Simulation summary

Measurements on ScP3O9 (I-43d) find a volume of 14.33 Å³/atom (diffraction). We ran DFT (r2SCAN) on ScP3O9 in R3, No. 146 and found that its average volume per atom is 17.9 Å³/atom. When Nb4BCS2 in P-3m1, No. 164 is calculated with DFT (r2SCAN), the average volume per atom is 14.0 Å³/atom. When HfNI in Pmmn, No. 59 is calculated with HSE06+D3, the average volume per atom is 22.9 Å³/atom. When TmSm in Fd-3m, No. 227 is calculated with DFT (r2SCAN), the average volume per atom is 31.7 Å³/atom. When TlNa2SbS4 in P-42_1c, No. 114 is calculated with r2SCAN+rVV10, the average volume per atom is 24.4 Å³/atom. As measured, Pd3P2S8 (P-3m1) has a volume of 22.54 Å³/atom (diffraction). We ran optB86b-vdW on Pd3P2S8 in P-3m1, No. 164 and found that its average volume per atom is 22.9 Å³/atom. We ran DFT (PBE) on Zn3Ba2Se in R-3m, No. 166 and found that its average volume per atom is 31.7 Å³/atom. We ran hybrid DFT (HSE06) on SnLi2O3 in C2/c, No. 15 and found that its average volume per atom is 9.7 Å³/atom. We ran r2SCAN+rVV10 on AgNaPo6 in Pm-3m, No. 221 and found that its average volume per atom is 33.1 Å³/atom. When CuHS in P4/nmm, No. 129 is calculated with r2SCAN+D4, the average volume per atom is 13.4 Å³/atom. We ran DFT (r2SCAN) on Al4Zn6Au5Li5 in I4, No. 79 and found that its average volume per atom is 14.6 Å³/atom. We ran r2SCAN+rVV10 on K3InP2 in Ibam and found that its average volume per atom is 30.8 Å³/atom.